Computed values

Compound, Symmetry, Functional, Volume [Å³/atom], lab value
Sc2Mg2Cu3, R-3m, r2SCAN, 17.7, -
ScV5Ru6, Cmmm, r2SCAN, 13.9, -
La₄RhPtBr₂, P2/m, r2SCAN+rVV10, 29.9, -
RbHoSnI₆, P312, r2SCAN+rVV10, 46.2, -
DyPdTl, P6̄2m, r2SCAN, 21.9, volume = 21.39 Å³/atom (diffraction)
orthorhombic palladium monogermanide, -, r2SCAN, 16.1, volume = 15.75 Å³/atom (diffraction)
SrPt₂In₃, Cmcm, r2SCAN, 22.6, -
VCoNiZn, F4̄3m, r2SCAN, 11.7, -
V₄WMo, F4̄3m, r2SCAN, 14.1, -
K2UZrO6, Fm-3m, r2SCAN, 14.7, -
Fr₃La(AsO₄)₂, P3̄m1, r2SCAN, 20.9, -
Ca₂ZrRh₄As₃, P4̄m2, r2SCAN, 18.3, -
ZrMn₂, R3̄m, r2SCAN, 16.6, -
KTlNiF₆, P3̄1c, r2SCAN+U, 16.8, -
Cs₃PuNb₂O₈, P3̄m1, r2SCAN, 21.2, -
Ca₃Cu₂Ge₄, C2/m, r2SCAN, 21.3, -
Ba₂Pd₂Zn₁₅, R3̄m, r2SCAN, 17.4, -
La₂CrAl₃, R3̄m, r2SCAN, 22.5, -
Mg₅Ag₃, I4/mcm, r2SCAN, 19.3, -
K₂IrO₄, C2/m, r2SCAN, 14.7, -
Rb2CaThSe4, P2/m, r2SCAN+rVV10, 32.0, -
NaTlCdCl4, P21/m, r2SCAN+rVV10, 27.7, -
Pr₂NpO₆, Pnnm, r2SCAN, 18.2, -
Ba₂Pd₆CuP, R3̄m, r2SCAN, 20.6, -
La3Cu4In7, C2/m, r2SCAN, 22.7, -
Y2TiGe2, P4/mbm, r2SCAN, 21.9, -
SrCuVTe₃, P2₁/m, r2SCAN+rVV10, 26.7, -
Y₆GaTe₃S₂, C2/m, r2SCAN+rVV10, 25.7, -
Cs₃RbCd₂Cl₈, P3̄m1, r2SCAN+rVV10, 36.2, -
Y₅Os₂O₁₂, C2/m, r2SCAN, 13.1, -
TmO(OH), P2₁/m, r2SCAN, 10.4, -
Ru₂AuZn₉, P4/mmm, r2SCAN, 13.9, -